Computed values

Sc4SbTe4 in C2/m was studied in r2SCAN+rVV10, where its density ρ equals 5.44 g/cc, its formation energy with respect to competing phases equals 6 meV/atom, its atomization energy per atom equals 4.67 eV/atom and its electronic DOS g(EF) equals 0.30 per eV per atom. Ag2InAlO4 in P-3m1 was studied in r2SCAN's bands fitted to HSE06's (with spin-orbit coupling), where its SOC-included HSE06 gap of the input bands equals 2.03 eV. lanthanum borogermanate stillwellite in P3_1 was studied in Boltzmann equation in the hybrid HSE06, where its HSE06 BTE fraction of phonon thermal conductivity arising from intermode tunneling at 300 K equals 13.70 %, its max-to-min anisotropy ratio of the phonon thermal conductivity at 300 K from HSE06 BTE calculations equals 1.92, its lattice thermal conductivity along the least conductive direction at 300 K (BTE, HSE06) equals 2.52 W/m-K, its phonon ⟨Γ/ω⟩ at 300 K (HSE06, BTE) equals 1.98 % and its average lattice thermal conductivity at 300 K (HSE06) equals 3.3 W/m-K. NaBa2LaTi4O12 in I4/mmm was studied in r²SCAN, where its cell volume per atom equals 12.2 Å3/atom. a GeBrF3(101) slab in Cmc2_1 was studied in r2SCAN+rVV10, where its specific surface energy equals 0.11 J/m². Within linear response in PBEsol, Ti2VC3 in Immm is found to have a total EPC strength of 0.48. Within HSE06, CuHg2AlTe4 in I-42m is found to have a computed minimum vertical gap between the valence and conduction bands of 0.98 eV. Within r²SCAN, LuCd4O(BO3)3 in Cm is found to have a modulus of rigidity of 42 GPa and an elastic modulus (E) of 113 GPa. TbFe2Ge2 in I4/mmm was studied in r2SCAN+DMFT at 600 K with a fixed double counting, where its relative change in ρ at one-tenth of the assumed scattering rate equals 16 % and its electronic thermal conductivity κe in the paramagnetic state at 600 K from DMFT equals 8.2 W/m-K. Within r²SCAN, Li4Ti2O5 in Cmmm is found to have a magnetization M of 0.00 μB per atom. Within PBEsol, the (201) surface of TaGe in P213 is found to have a specific surface energy of 2.19 J/m². Within Meep, on r2SCAN, ScMoGe in Pnma is found to have a wire-grid PER at 365 nm of 32.0 dB and an optical transmission through the wire-grid polarizer (WGP) at 365 nm of 65 %. Within r²SCAN, SrB6 in Pm-3m is found to have a cell volume per atom of 10.5 Å3/atom. Ti2VPd in P4/mmm was studied in r²SCAN, where its modulus of rigidity equals 53 GPa and its elastic modulus (E) equals 141 GPa. AlGeO3 in P-31m was studied in r²SCAN, where its density ρ equals 3.93 g/cc, its formation energy with respect to competing phases equals 374 meV/atom and its atomization energy per atom equals 5.31 eV/atom. Experimentally, TlCrO3 (Pnma) has an ordered moment of 2.46 μB (for Cr, 1.5 K, neutron powder diffraction). perovskite TlCrO3 was studied in r2SCAN+U, where its maximum magnetic moment on an individual atom equals 2.41 μB, its μ0M equals 0.00 T and its lowest energy among non-FM spin configurations, referenced to FM equals -21 meV per magnetic atom.